Computed values

* C10H4Cl5NO2S [P-1], -2% uniaxial strain along [001]: rVV10 electron band mass 4.00 m_0
* YSeF [C2/m]: SCAN+rVV10 electron band mass 0.70 m_0
* Sr2ZrO2Te2 [I4/mmm, No. 139]: r2SCAN (remark: doubtful) electron band mass 0.55 m_0
* CdSr2MoO5 [Immm, No. 71]: PBEsol electron band mass 1.13 m_0
* Al2Ga3N3As2 [C2, No. 5], (001) biaxial strain, ε = +3%: HSE06 electron band mass 0.14 m_0
* CdS [R3m, No. 160]: r2SCAN+SOC electron band mass 0.16 m_0; vs measured: CdS (hexagonal, P63mc): electron mass = 0.21 m_e
* PbHg4S2Se3 [Imm2, No. 44]: r2SCAN (remark: doubtful: the gap is so narrow that the bands may be inverted) electron band mass 0.09 m_0
* LiICl2 [P63/mmc, No. 194], 1 GPa: rSCAN electron band mass 0.53 m_0
* orthorhombic WSnO4, [010], [001] shear strain component = +3.6%: PBEsol electron band mass 1.63 m_0
* PbFCl-type LaSF: mBJ electron band mass 0.81 m_0
* BaSrLa2CoTe2O12 [R3, No. 146]: r2SCAN+rVV10 electron band mass 4.32 m_0
* CF3I [Cmce, No. 64], 1.5 GPa: HSE06+D3(BJ) electron band mass 5.56 m_0
* Cu4I3Cl [P-43m, No. 215], (001) biaxial strain, ε = -1.5%: PBEsol electron band mass 0.16 m_0
* RbPtO6I [P-31c, No. 163]: r2SCAN electron band mass 2.65 m_0
* InGaAl6Sb8 [Cm]: r2SCAN electron band mass 0.13 m_0
* KTlO [C2/m]: TASK electron band mass 0.51 m_0
* Cd4SnSe5 [I-4, No. 82]: SCAN+rVV10 electron band mass 1.47 m_0
* B2Cl3I3 [P-6, No. 174]: rev-vdW-DF2 electron band mass 1.98 m_0
* C14H10B2Cl4O4 [P-1, No. 2]: rVV10 (remark: doubtful) electron band mass 3.99 m_0
* anti-Ruddlesden–Popper Ca4As2O [I4/mmm], +1.5% biaxial strain in the (100) plane: PBEsol electron band mass 0.26 m_0
* Cu2GaAlS2Se2 [C2, No. 5]: LDA+U electron band mass 0.14 m_0
* GaN [R3m, No. 160], using the AlN cell parameters: PBEsol electron band mass 0.20 m_0; vs measured: unstrained GaN (wurtzite, P63mc): electron mass = 0.2 m_e
* Ba5TaSb3O15 [P3m1, No. 156], using the Sr5TaSb3O15 cell parameters: PBEsol electron band mass 0.44 m_0
* Pb2TiO4 [I4/mmm, No. 139]: r2SCAN (remark: doubtful) electron band mass 0.72 m_0
* CaSbAsO6 [P312, No. 149]: HSE06 electron band mass 0.42 m_0
* Ga2Se3S2 [Cm, No. 8]: r2SCAN+D3(BJ) electron band mass 0.25 m_0
* KGaSiS4 [I-4, No. 82]: HSE06 electron band mass 1.64 m_0
* InGa5Te3Se3 [Cm, No. 8], (001) biaxial strain, ε = -0.5%: r2SCAN+D3(BJ) electron band mass 0.26 m_0
* TlTaF6 [R-3]: LDA (remark: doubtful) electron band mass 3.24 m_0
* C6H8N2O2Se [P21/c, No. 14], using the C6H8N2O2S cell parameters: HSE06+D3(BJ) (remark: doubtful: the k-points may have missed a band edge, or a crossing of bands) electron band mass 1.92 m_0
* Ga5Al3Se7S [P3m1, No. 156], 1.5 GPa: HSE06+D3 electron band mass 0.53 m_0
* WO3 [P-421m, No. 113]: r2SCAN (remark: doubtful) electron band mass 0.37 m_0; vs measured: WO3 (P21/c): electron mass = 0.9 m_e (298 K, approximate value)